DFT (PBEsol) run on calcite-type AlBO3 (No. 167) finished: K0 = 217 GPa; vs lab value: bulk modulus = 207.2 GPa (synchrotron powder XRD in a diamond anvil cell at room temperature)
optB88-vdW run on WIn8SSe6 (No. 156), at 1.5 GPa finished: computed bandgap = 0.00 eV
EAM (force field) run on B11 AgZr (remark: doubtful: it relaxed to a cell whose proportions differ from the given one's by over 8%) finished: volume = 20.4 A^3/atom; vs lab value: volume = 19.85 Å³/atom (diffraction)
DFT-LDA run on Al2V (No. 191) finished: DOS near EF (about ±0.2 eV) = 0.888 states/eV per atom, Fermi velocity averaged over the Fermi surface = 2.513 10⁵ m/s
DFT (PBE) run on TiSnBa2O6 (No. 38) finished: E_f = -2.64 eV atom⁻¹
DFT (PBEsol) run on YNi2P2 (I4/mmm) finished: density = 6.530 g cm⁻³, average nearest-neighbor distance = 2.386 Å, length of lattice vector a = 3.829 Å, cell parameter along the c axis = 9.305 Å, average of the 16 shortest interatomic distances from the Y site = 2.977 Å; vs lab value: a = 3.859, c = 9.332 Å (powder)
DFT-LDA run on Pb2Cs2Br5I (No. 65), under biaxial strain of +1.6% in the (010) plane, other dimensions fixed finished: computed smallest valence-to-conduction band gap at the same k-point = 1.383 eV
LAK run on Al2NiRu (No. 123), (001)-plane biaxial strain: -0.8% finished: computed bandgap = 0.00 eV
PET-OMat-S (machine-learned potential) run on Al6N3AsP2 (No. 157) finished: shear modulus (VRH average) = 57.50 GPa, VRH Young's modulus = 146.1 GPa, C11 = 173.2 GPa, C12 = 55.70 GPa, C13 = 67.01 GPa, C33 = 243.0 GPa
DFT-LDA run on Pt2PdSi3 (No. 99) finished: volume = 14.1 A^3/atom
HSEsol run on NbScSr2O6 (No. 38), (010)-plane biaxial strain: -3% finished: computed smallest valence-to-conduction band gap at the same k-point = 2.440 eV
PBE+D3(BJ) run on CdSnO2 (No. 99) finished: hole conductivity effective mass (directional harmonic mean) = 0.677 m₀
DFT (PBE) run on YScAlN3 (I4mm) (remark: doubtful) finished: mean electronic dielectric constant ε∞ = 10.54
DFT (PBEsol) run on Pt2GeSi (No. 31), +2.4% shear, axes [001] and [100] finished: DOS near EF (about ±0.2 eV) = 0.238 states/eV per atom, energy difference ΔE with respect to the unstrained lattice = 2.481 meV/atom, shear stress = 2.111 GPa
HSE06@PBE run on SnSSe, sheet, +6% biaxial strain in its plane finished: computed smallest valence-to-conduction band gap at the same k-point = 1.905 eV
SevenNet-0 (machine-learned potential) run on Hf2GeO6 (No. 164) finished: lowest optical phonon frequency at Γ (imaginary shown as negative) = -138.2 cm⁻¹